crystal & space group & case & functional & result & observed \\
\hline
tetragonal TiCoCu & I4mm & +1.6% biaxial strain parallel to (001) & PBEsol & lattice parameter a 3.081 angstrom; lattice constant c 7.893 angstrom; ρ 7.549 g/cm3; ⟨d$_{NN}$⟩ 2.507 angstrom; shortest Ti nearest-neighbour distance 2.487 angstrom; longest Ti bond length in the first coordination shell 3.081 angstrom & - \\
monoclinic Mg$_{2}$TaN$_{3}$ & C2/m & - & r2SCAN & lattice parameter a 5.350 angstrom; lattice parameter b 9.251 angstrom; lattice constant c 5.351 angstrom; ρ 7.232 g/cm3; ⟨d$_{NN}$⟩ 2.127 angstrom; angle β between the conventional lattice vectors a and c 109.6 ° & - \\
orthorhombic Ba$_{3}$SSe$_{2}$ & Immm & - & HSE06 & lattice parameter a 4.631 angstrom; lattice parameter b 6.562 angstrom; lattice constant c 13.91 angstrom; ρ 4.730 g/cm3; ⟨d$_{NN}$⟩ 3.253 angstrom; shortest Se nearest-neighbour distance 3.282 angstrom & - \\
ordered HgS0.2Se0.2Te0.6 & R3m, no. 160 & - & r2SCAN & lattice parameter a 4.512 angstrom; lattice constant c 55.22 angstrom; ρ 7.658 g/cm3; ⟨d$_{NN}$⟩ 2.714 angstrom; shortest Te nearest-neighbour distance 2.807 angstrom; longest Te bond length in the first coordination shell 2.842 angstrom & - \\
monoclinic InGa$_{2}$AlP$_{2}$N$_{2}$ & P2 & +2% [010] uniaxial strain & r2SCAN & lattice parameter a 5.059 angstrom; lattice parameter b 5.144 angstrom; lattice constant c 5.070 angstrom; ρ 4.673 g/cm3; ⟨d$_{NN}$⟩ 2.107 angstrom; shortest P nearest-neighbour distance 2.299 angstrom & - \\
rhombohedral Pb$_{3}$Si$_{13}$ & R3m & +1.5% [0001] uniaxial strain & r2SCAN & lattice parameter a 4.010 angstrom; lattice constant c 80.86 angstrom; ρ 4.366 g/cm3; ⟨d$_{NN}$⟩ 2.414 angstrom; shortest Pb nearest-neighbour distance 2.573 angstrom; longest Pb bond length in the first coordination shell 2.694 angstrom & - \\
monoclinic Ba$_{2}$SrTi$_{3}$O$_{9}$ & Cm & - & PBEsol & lattice parameter a 16.80 angstrom; lattice parameter b 5.597 angstrom; lattice constant c 3.952 angstrom; ρ 5.806 g/cm3; ⟨d$_{NN}$⟩ 2.063 angstrom; angle β between the conventional lattice vectors a and c 90.11 ° & - \\
orthorhombic SrCu$_{2}$O$_{3}$ & Pmmn & at p = 10 GPa & PBEsol & lattice parameter a 3.860 angstrom; lattice parameter b 11.33 angstrom; lattice constant c 3.262 angstrom; ρ 6.114 g/cm3; ⟨d$_{NN}$⟩ 1.975 angstrom; shortest Sr nearest-neighbour distance 2.526 angstrom & - \\
monoclinic Fe$_{2}$PtPd$_{4}$Ni$_{5}$ & Pm & +1.5% biaxial strain parallel to (001) & PBEsol & lattice parameter a 5.343 angstrom; lattice parameter b 3.666 angstrom; lattice constant c 8.205 angstrom; ρ 11.18 g/cm3; ⟨d$_{NN}$⟩ 2.527 angstrom; shortest Pd nearest-neighbour distance 2.554 angstrom & - \\
1T-NbS$_{2}$ & - & - & r²SCAN+D3(BJ) & lattice parameter a 3.370 angstrom; lattice constant c 5.883 angstrom; ρ 4.508 g/cm3; ⟨d$_{NN}$⟩ 2.473 angstrom; shortest S nearest-neighbour distance 2.473 angstrom; longest S bond length in the first coordination shell 2.473 angstrom & NbS2 (P-3m1): a = 3.42, c = 5.938 Å (film, 293 K, synchrotron powder XRD); NbS2 (R3m): density = 4.54 g/cm³ \\
Cs2TlInCl6 & P4/mmm & - & r2SCAN & lattice parameter a 5.537 angstrom; lattice constant c 10.91 angstrom; ρ 3.962 g/cm3; ⟨d$_{NN}$⟩ 2.870 angstrom & - \\
hexagonal SnSSe & P6$_{3}$mc & - & r²SCAN+rVV10 & lattice parameter a 3.747 angstrom; lattice constant c 12.14 angstrom; ρ 5.168 g/cm3; ⟨d$_{NN}$⟩ 2.631 angstrom & - \\
CrB-type YGe & - & - & r2SCAN & lattice parameter a 4.280 angstrom; lattice parameter b 10.73 angstrom; lattice constant c 3.958 angstrom; ρ 5.900 g/cm3; ⟨d$_{NN}$⟩ 2.829 angstrom & a = 4.262, b = 10.694, c = 3.941 Å (powder, diffraction, on the paper's own axes) \\
triclinic Zr$_{2}$Mo$_{3}$WO$_{16}$ & P1 & -0.5% biaxial strain parallel to (001) & r2SCAN & lattice parameter a 6.956 angstrom; lattice parameter b 6.962 angstrom; lattice constant c 7.489 angstrom; ρ 5.291 g/cm3; ⟨d$_{NN}$⟩ 1.833 angstrom; shortest W nearest-neighbour distance 1.718 angstrom & - \\
monoclinic Ba$_{2}$MgAgAl$_{4}$ & C2/m & +1.6% [010] uniaxial strain & r2SCAN & lattice parameter a 12.74 angstrom; lattice parameter b 4.610 angstrom; lattice constant c 8.013 angstrom; ρ 3.721 g/cm3; ⟨d$_{NN}$⟩ 2.919 angstrom; average lateral strain -0.472 % & - \\
tetragonal Pd$_{3}$Ge & I4/mcm & at p = 9 GPa & PBEsol & lattice parameter a 5.315 angstrom; lattice constant c 7.893 angstrom; ρ 11.68 g/cm3; ⟨d$_{NN}$⟩ 2.509 angstrom; mean first-shell distance ⟨R⟩ for the Pd site 2.744 angstrom & - \\